Calculated properties

1. double perovskite Ca2CoWO6: PBE0-1/3 computed widest gap near the Fermi level 4.940 eV, computed gap between filled and empty levels 4.940 eV, largest spin moment on one atom 2.726 μB
2. Cd4ZnSeTe4 (I-4m2), neutral cadmium-on-tellurium antisite (next to 2 Cd and 2 Zn), 30-atom host supercell: LDA computed widest gap near the Fermi level 0.248 eV, computed gap between filled and empty levels 0.248 eV
3. digallium trisulfide (I41md), gallium-site aluminum, sublattice concentration 1/16: DD-r²SCANH computed widest gap near the Fermi level 4.548 eV, computed gap between filled and empty levels 4.548 eV [lab value: undoped Ga2S3 (monoclinic, Cc): band gap 3.05 eV (single crystal, 300 K, thermoreflectance)]
4. GaAlPSb (P-4m2): PBEsol computed widest gap near the Fermi level 0.334 eV, computed gap between filled and empty levels 0.334 eV
5. SrCl4 (P-1), chlorine-site iodine (site 3 of 4), sublattice concentration 1/24: HSE06 computed widest gap near the Fermi level 3.523 eV, computed gap between filled and empty levels 3.523 eV
6. Cd5Zn2Se7 (R3m), cadmium-site silver (site 3 of 5), with 20% silver: HSE06 computed widest gap near the Fermi level 0.640 eV, computed gap between filled and empty levels 0.000 eV
7. Cd5ZnS4Se2 (Pmm2), cadmium-site mercury (next to 2 S and 2 Se), sublattice concentration 1/20: HSE06 computed widest gap near the Fermi level 1.779 eV, computed gap between filled and empty levels 1.779 eV
8. Bi2Sb2SeTe5 (Cm), Br substituting for Te (site 3 of 5), 1 in 15: rev-vdW-DF2 computed widest gap near the Fermi level 0.203 eV, computed gap between filled and empty levels 0.000 eV